Calculated properties

Formula & Space group & Functional & Volume [Å³ per atom] & experimental value \\
\hline
CaCu$_{3}$Sn$_{4}$O$_{12}$ & #204 & r2SCAN+U & 11 & - \\
KGd$_{2}$CuS$_{4}$ & #63 & r2SCAN meta-GGA & 23 & - \\
rock-salt LaSb & - & r2SCAN meta-GGA & 35 & volume = 34.35 Å³/atom (diffraction) \\
TiRhGa & #194 & r2SCAN+rVV10 & 14 & - \\
Sr2NiWO6 & I4/m & r2SCAN meta-GGA & 12 & volume = 12.22 Å³/atom (diffraction) \\
BaIn$_{2}$Te$_{4}$ & #66 & HSE06 hybrid DFT & 39 & - \\
Ho$_{5}$SiS$_{5}$ & #12 & r2SCAN meta-GGA & 23 & - \\
Ru$_{3}$Ir$_{7}$ & #12 & r2SCAN meta-GGA & 14 & - \\
KCo4Sb12 & Im-3 & DFT (PBEsol) & 22 & - \\
SrP6N12H4 & Fmm2 & r2SCAN+rVV10 & 11 & - \\
Mg$_{2}$Ge$_{2}$Sb$_{3}$P & #5 & r2SCAN meta-GGA & 29 & - \\
Ge$_{2}$Te$_{3}$ & #12 & r2SCAN+U+rVV10 & 35 & - \\
Ca$_{4}$ZnSe$_{5}$ & #160 & HSEsol & 32 & - \\
AgHg$_{2}$BSe$_{4}$ & #82 & r2SCAN+rVV10 & 24 & - \\
AcHg6 & P4/mmm & r2SCAN meta-GGA & 28 & - \\
V$_{4}$Zn$_{5}$ & #139 & r2SCAN meta-GGA & 14 & volume = 14.22 Å³/atom (diffraction) \\
ilmenite-type ZnMnO$_{3}$ & - & r2SCAN meta-GGA & 10 & - \\
SmAgO$_{2}$ & #166 & r2SCAN meta-GGA & 18 & - \\
zincochromite (ZnCr$_{2}$O$_{4}$) & - & r2SCAN meta-GGA & 10 & volume = 10.32 Å³/atom (298 K, diffraction) \\
TlErS$_{2}$ & #166 & r2SCAN meta-GGA & 26 & volume = 25.41 Å³/atom (diffraction) \\
SrGeSe$_{2}$ & #26 & r2SCAN meta-GGA & 26 & - \\
ordered HgSe$_{0.75}$S$_{0.25}$ & #31 & r2SCAN+rVV10 & 28 & - \\
ZrTaRu$_{2}$ & #123 & r2SCAN meta-GGA & 17 & - \\
BaHo$_{2}$NiO$_{5}$ & #71 & r2SCAN+U & 13 & volume = 13.66 Å³/atom (diffraction) \\